ScPt2Si2 (I4/mmm) by HSE06 => calculated band gap Eg 0.00 eV
HfTi2Au (P4/mmm) by HSE06 => calculated band gap Eg 0.00 eV
Ga4BP4Sb (R3m, no. 160) by OFR2 => electronic DOS in a window of about ±0.2 eV centered on the Fermi energy 0.098 states/eV per atom
rhombohedral BiFeO3 (R3c, no. 161), -2% equibiaxial strain in (0001) by r2SCAN => volume 12.1 Å^3/atom; vs experiment: unstrained BiFeO3 (R3c): volume = 12.36 Å³/atom (296 K, diffraction)
GaAl3N3P (Amm2, no. 38), at 15 GPa by PET-OMat-S (machine-learned potential) => volume 11.9 Å^3/atom
Ti4S5 (I4/m, no. 87) by r2SCAN => volume 16.5 Å^3/atom
AlWN3 (Ama2, no. 40) by PBEsol => ΔHf -0.53 eV atom⁻¹
Ga2AlIn2N5 (R3m) by PBEsol => K0 163 GPa
β-cristobalite SiO2 (I-42d, no. 122), +4.5% equibiaxial strain in (110), other strain components zero by Tersoff (force field) (remark: without LO-TO splitting) => highest Γ-point phonon frequency 1145 cm-1; vs experiment: unstrained SiO2 (rutile (stishovite), P42/mnm): highest zone-centre phonon = 967 cm⁻¹ (Raman scattering)
Ni5SiAs (P4/mmm, no. 123), +1% strain applied along the [001] axis by PET-OMat-S (machine-learned potential) => volume 11.9 Å^3/atom
anti-ThCr2Si2-type Gd2BiO2, -1% equibiaxial strain in (001) by r2SCAN => magnetization M 2.80 μ_B/atom
La4N2S3 (C2/c, no. 15) by r2SCAN => calculated band gap Eg 2.02 eV